Within DFT-HSE06, trigonal RhLaPoO₆ in P312 is found to have an E_form of -1.59 eV/atom.

monoclinic Ba₆Se₃TeS₂ in C2/m was studied in B3LYP, where its calculated direct band gap equals 3.146 eV.

Ag2HgSnS4 in I-42m was studied in MACE-MPA-0 (machine-learned potential), where its elastic constant C44 equals 21.69 GPa, its Poisson's ratio from the Hill-averaged bulk and shear moduli equals 0.371, its speed of sound (longitudinal, polycrystalline) equals 3.483 km/s, its transverse sound velocity v_t of the polycrystalline aggregate equals 1.578 km/s and its Debye temperature (elastic) equals 180.0 K.

Within MACE-MPA-0 (machine-learned potential), cubic scandium zirconium carbide (ScZr₃C) in Pm-3m (on the lattice of ScZr3O) (remark: without LO-TO splitting) is found to have a highest optical phonon frequency at Γ of 430 cm-1.

Within HISS, rhombohedral lithium silver tantalum selenide (LiAgTa₂Se₆) in R3 is found to have a calculated direct band gap of 1.622 eV.

monoclinic Al₃Sb₂As in Cm was studied in MACE-MPA-0 (machine-learned potential), where its Debye temperature (elastic) equals 283.2 K.

Within DFT-r2SCAN, cubic TaSn intermetallic in P2₁3 (remark: without LO-TO splitting) is found to have a highest optical phonon frequency at Γ of 230 cm-1.

CaF2-type FeSi₂ (+1% biaxial strain in the (111) plane) was studied in HSEsol, where its lowest zone-centre optic mode frequency (negative when imaginary) equals 290.9 cm-1.

Within AM05, tetragonal MgYZn₂In intermetallic in I-4m2 is found to have a volume per atom of 20.3 Å³ per atom.

tetragonal silver copper titanium sulfide (Ag₂Cu₂TiS₄) in I-42m was studied in HISS, where its elastic constant C13 equals 42.78 GPa, its elastic constant C33 equals 81.33 GPa, its elastic constant C44 equals 17.32 GPa, its Poisson's ratio from the Hill-averaged bulk and shear moduli equals 0.324, its speed of sound (longitudinal, polycrystalline) equals 4.280 km/s and its transverse sound velocity v_t of the polycrystalline aggregate equals 2.183 km/s.

LiZrIrSi in F-43m was studied in DFT-HSE06, where its calculated energy band gap equals 2.18 eV.

Within DFT-HSE06, tetragonal Cu₄Sn intermetallic in I4/m (remark: without LO-TO splitting) is found to have a highest optical phonon frequency at Γ of 191 cm-1.

rhombohedral Sc₂Co₃Ga intermetallic in R-3m (at 10 GPa) was studied in optPBE-vdW, where its lowest zone-centre optic mode frequency (negative when imaginary) equals 112.9 cm-1.

Ru2NiAl3 in P-3m1 was studied in PET-OMat-S (machine-learned potential), where its lowest zone-centre optic mode frequency (negative when imaginary) equals 180.9 cm-1.

tetragonal W₂Ti₂CN in I-4m2 was studied in SevenNet-l3i5 (machine-learned potential), where its elastic constant C44 equals 64.22 GPa, its Poisson's ratio from the Hill-averaged bulk and shear moduli equals 0.316, its speed of sound (longitudinal, polycrystalline) equals 5.284 km/s, its transverse sound velocity v_t of the polycrystalline aggregate equals 2.741 km/s and its Debye temperature (elastic) equals 393.8 K.

Within DFT-PBEsol, orthorhombic NbKO₃ (+2.25% shear strain between [001] and [100]) is found to have an ε_s of 61.3. Experiment gives unstrained NbKO3 (Amm2) a static permittivity of 1000 (single crystal, component paired with r42).

cubic Be₅Cu intermetallic in F-43m was studied in DFT-HSE06, where its Poisson's ratio from the Hill-averaged bulk and shear moduli equals 0.097, its speed of sound (longitudinal, polycrystalline) equals 9.525 km/s, its transverse sound velocity v_t of the polycrystalline aggregate equals 6.363 km/s and its Debye temperature (elastic) equals 1014 K.

Within DFT-r2SCAN, orthorhombic CdRbKFCl₃ in Imm2 is found to have a volume per atom of 26.8 Å³ per atom.

Within DFT-PBEsol, monoclinic ordered Rb₀.₅Cs₀.₅ZnAs₀.₇₅P₀.₂₅ in Cm is found to have a m_h* (harmonic average over directions) of 0.105 m_0, a Hill-averaged shear modulus G_H of 23.78 GPa, a VRH-averaged elastic modulus E of 58.15 GPa, a largest normal-mode wavenumber at the simulation cell's Brillouin-zone center of 306.2 cm-1, a ΔE_mix vs. P-3m1 RbCsZn₂P₂ and P-3m1 RbCsZn₂As₂ of 2.801 meV/atom and a Poisson's ratio from the Hill-averaged bulk and shear moduli of 0.223.

Within DFT-HSE06, monoclinic ordered Hf₀.₅Zr₀.₅O₂ in C2/m (on the lattice of HfTiO4) is found to have a calculated energy band gap of 5.94 eV.

monoclinic ordered Ga₀.₄Al₀.₆As in Cm (-2.4% uniaxial strain along [100]) was studied in DFT-r2SCAN, where its ΔE vs. the undeformed cell equals 5.667 meV/atom and its uniaxial stress (tension positive) equals -3.315 GPa.

cubic MnCo₂Al intermetallic in Fm-3m (+1.6% biaxial strain in the (001) plane) was studied in HSE12s, where its net magnetization equals 1.95 μB/atom. When unstrained MnCo2Al (Fm-3m) is measured, the saturation moment per atom is 1.01 μB (bulk).

Within DFT-PBEsol, tetragonal AlB₄P₄Sb in I-4 is found to have an isotropically averaged refractive index n(λ → ∞) of 3.299.

triclinic potassium gallium fluoride (KGaF₃) in P-1 was studied in DFT-PBEsol, where its E_form equals -2.58 eV/atom.

Within sX-LDA, Pb2Sb2O4BrCl in Amm2 is found to have a calculated energy band gap of 2.53 eV.

monoclinic magnesium lanthanum silver phosphide (MgLaAgP₂) in Cm was studied in DFT-PBEsol, where its calculated energy band gap equals 0.70 eV.

Within DFT-HSE06, tetragonal manganese zinc cobalt selenide (MnZn₂CoSe₄) in P-42m (+1.5% uniaxial strain along [001]) is found to have a calculated energy band gap of 1.91 eV.

rhombohedral PbBrI in R-3m was studied in r2SCAN+D3(BJ), where its lowest zone-centre optic mode frequency (negative when imaginary) equals 15.88 cm-1.

delafossite LaCuO2 in R-3m (+2.4% biaxial strain in the (0001) plane, other dimensions held) was studied in PBEsol+U, where its lowest zone-centre optic mode frequency (negative when imaginary) equals 109.7 cm-1.

Within GFN1-xTB (tight binding), 3C-SiC in F-43m is found to have a volume per atom of 11.3 Å³ per atom. Measurements on it find a volume of 10.35 Å³/atom (diffraction).

triclinic ReLi₂Br₄Cl₂ in P-1 was studied in r2SCAN+rVV10 (remark: not the ground state), where its net magnetization equals 0.33 μB/atom.

4H-ZnS in P63mc (+1% uniaxial strain along [0001], other dimensions held) was studied in BEEF-vdW, where its ΔE vs. the undeformed cell equals 0.651 meV/atom and its uniaxial stress (tension positive) equals 1.271 GPa.